compound	space group	system	functional	atomic volume [Å³/atom]	experiment
AlTi$_6$SiC$_4$	P$\bar{6}$m2	-	r²SCAN+D3(BJ)-ATM	12	-
Nb2VN3	P-6m2	at 4 GPa	LDA	10	-
hafnium(IV) silicate	F$\bar{4}$3m	-	PBE	24	HfSiO4 (I41/amd): volume 10.73 Å³/atom (diffraction)
Heusler MnCo2Sb	Fm-3m	-	PBE	14	-
Nb$_2$Pb$_4$O$_9$	P$\bar{3}$m1	-	PBE	16	-
Ca8Mn3Rh2	P4mm	-	PBE	29	-
BaCaTi$_{2}$O$_{6}$	P4/mmm, tetragonal	at 8 GPa	rigid-ion Morse (force field)	12	-
Pt2GeSi	P21/m	-	PBEsol	16	-
rock-salt sodium hydride	-	-	PBE+D4	14	volume 14.53 Å³/atom (diffraction)
ZnCdLi$_6$	R$\bar{3}$m	under biaxial strain of -3.6% in the (0001) plane	PBEsol	16	-
Ga$_3$PAs$_2$	Cc	-	PET-OMat-S (machine-learned potential)	23	-
NiPdSi$_2$	Pmc2$_1$	uniaxial strain ε = -1% along [001]	PBEsol	13	-
Ge$_3$Hf$_3$N$_8$	Cc	-	SevenNet-0 (machine-learned potential)	15	-
HfPbO$_2$S	P4/mmm	-	LDA	17	-
wurtzite gallium mononitride	P6$_3$mc	-	PBEsol	11	volume 11.52 Å³/atom (diffraction)
titanium disulphide	Pa$\bar{3}$	-	GFN1-xTB (tight binding)	17	TiS2 (C2/m): volume 39.12 Å³/atom (diffraction)
WMo3	Cmmm	-	EAM (force field)	16	-
t-zirconium oxide	-	-	PET-MAD-S 1.6+D3(BJ) (machine-learned potential)	11	volume 11.13 Å³/atom (diffraction)
T′-praseodymium cuprate	-	at 10 gigapascals	PBE	13	Pr2CuO4 (I4/mmm) at ambient pressure: volume 13.69 Å³/atom (diffraction)
tin monotelluride	R3m	-	PBEsol	31	SnTe (Fm-3m): volume 31.45 Å³/atom (diffraction)
AgPtRu$_2$	P3m1	under biaxial strain of +3% in the (0001) plane	PET-MAD-S 1.6 (machine-learned potential)	15	-
CsSbNb2O7	P4/mmm	-	MACE-MPA-0 (machine-learned potential)	16	-
SnGe$_4$Si	C2	-	PBEsol	21	-
HfNb4C2N3	R3m	at 4 GPa	PBEsol	11	-